Calculated properties

monoclinic GeSi$_2$N$_4$ (Pm) (at 10 gigapascals) was studied in PBEsol, where its calculated bandgap equals 4.0 eV.
Si3N4 (P63/m) (at 20 GPa, started as P63/m) was studied in GFN1-xTB (tight binding), where its calculated bandgap equals 5.4 eV. As measured, Si3N4 (amorphous) at ambient pressure has a band gap of 5.0 eV (298 K).
monoclinic Sn$_2$Cd$_4$Se$_3$Te$_3$ (Cm) was studied in PBEsol, where its calculated bandgap equals 0.0 eV.
Within PBE0@PBE, tetragonal CaMgF$_4$ (P4/mmm) (-1% (100) biaxial strain) is found to have a calculated bandgap of 9.2 eV.
Within PBE+D3(BJ), orthorhombic SnO (tin monoxide) (Pmn2$_1$) ([001]–[100] shear strain: +1.8%) is found to have a calculated bandgap of 1.3 eV. Experimentally, unstrained SnO (P4/nmm) has a band gap of 0.7 eV.
Within r2SCAN, trigonal Ge$_2$SbScS$_5$ (P3m1) is found to have a calculated bandgap of 0.8 eV.
hexagonal WZrRuN$_3$ (P$\bar{6}$) was studied in PBEsol, where its calculated bandgap equals 0.0 eV.
tetragonal SnSi$_4$C$_5$ (I$\bar{4}$m2) ([100]–[001] shear strain: +1.8%) was studied in GFN1-xTB (tight binding), where its calculated bandgap equals 1.8 eV.
tetragonal Mg$_4$ZnO$_5$ (I4/m) (-1% (001) biaxial strain) was studied in PBEsol, where its calculated bandgap equals 3.4 eV.
Within GFN1-xTB (tight binding), trigonal WMoS$_2$Se$_2$ (P3m1) is found to have a calculated bandgap of 1.0 eV. When WMoS2Se2 (alloy, P63/mmc) is measured, the optical gap is 1.74 eV (nanostructure, UV-Vis absorbance).
monoclinic NiAl$_2$B$_6$ (C2/m) was studied in PBE, where its calculated bandgap equals 0.0 eV.
Within HSE06, trigonal SiC (silicon carbide) (P3m1) is found to have a calculated bandgap of 2.7 eV. Experiment gives SiC (phase not stated) a band gap of 3.0 eV (indirect).
tetragonal Na$_5$ClBr$_4$ (I4/mmm) was studied in r2SCAN, where its calculated bandgap equals 5.0 eV.
tetragonal B$_2$AsSb (P$\bar{4}$m2) ((001) biaxial strain, ε$_∥$ = +2%, ε$_⊥$ = 0) was studied in HSE06, where its calculated bandgap equals 1.4 eV.
trigonal GaAl$_2$P$_3$ (P3m1) was studied in PW91, where its calculated bandgap equals 1.6 eV.
Ta2W2Mo3 (C2/m) (-2.4% biaxial strain in the (001) plane, other dimensions held) was studied in r2SCAN, where its calculated bandgap equals 0.0 eV.
Within GFN1-xTB (tight binding), rhombohedral GeSiC$_2$ (R3m) (-1% (11$\bar{2}$0) biaxial strain) is found to have a calculated bandgap of 2.1 eV.
cubic aluminum phosphide (+1.5% (001) biaxial strain) was studied in HSE06, where its calculated bandgap equals 2.2 eV. When unstrained AlP (F-43m) is measured, the band gap is 2.52 eV (0 K, indirect).
Within PBEsol, a 2D slab of SnS$_2$ (tin disulfide) (same cell size and shape as WS$_2$) is found to have a calculated bandgap of 0.0 eV.
Within HSE06@PBE, rhombohedral BaSrNBr (R3m) (uniaxial strain ε = +1.2% along [0001]) is found to have a calculated bandgap of 2.6 eV.
ScBN2 (P3m1) was studied in HSE06, where its calculated bandgap equals 3.2 eV.
Within GFN1-xTB (tight binding), orthorhombic B$_5$N$_2$As$_3$ (Imm2) is found to have a calculated bandgap of 1.3 eV.
Within HSE06@PBE, orthorhombic Ge$_2$SiN$_4$ (Imma) ((001) biaxial strain, ε$_∥$ = -3%, ε$_⊥$ = 0) is found to have a calculated bandgap of 3.6 eV.
tetragonal Zn$_2$SeTe (P$\bar{4}$m2) (uniaxial strain ε = +2% along [110]) was studied in GW (G₀W₀@PBE), where its calculated bandgap equals 1.4 eV. Experiment gives unstrained ZnSe0.5Te0.5 (alloy, F-43m) a band gap of 2.3 eV.
TaNbN2 (P-6) (-1.5% biaxial strain in the (0001) plane, other dimensions held) was studied in PBE, where its calculated bandgap equals 0.0 eV.
rhombohedral SnSi$_3$ (R3m) was studied in HSE06@PBE, where its calculated bandgap equals 0.7 eV.
trigonal MgZn$_2$O$_3$ (P3m1) (+3% (0001) biaxial strain) was studied in vdW-DF-C09, where its calculated bandgap equals 1.3 eV. As measured, MgZn2O3 (alloy, P63mc) has a band gap of 3.99 eV (film, optical transmission).
Within HSE06@PBE, trigonal HfSi$_3$O$_8$ (P3m1) is found to have a calculated bandgap of 6.2 eV.
Within optB88-vdW, orthorhombic Nb$_3$MoN$_4$ (Pmm2) (+4.5% strain along the [010] axis, no transverse cell relaxation) is found to have a calculated bandgap of 0.0 eV.
Within r2SCAN+D3(BJ)-ATM+SOC, orthorhombic W$_4$Ag$_3$ (Fmm2) is found to have a calculated bandgap of 0.0 eV.
wurtzite SiGe was studied in HSE06, where its calculated bandgap equals 1.0 eV. Measurements on Si0.5Ge0.5 (alloy, amorphous) find an optical gap of 1.45 eV (film, hydrogenated a-Si,Ge:H, about 50 at.% Ge, glow discharge, Tauc plot).
Within PBE, tetragonal SnSiO$_4$ (I4$_1$md) (uniaxial strain ε = +0.5% along [001]) is found to have a calculated bandgap of 2.1 eV.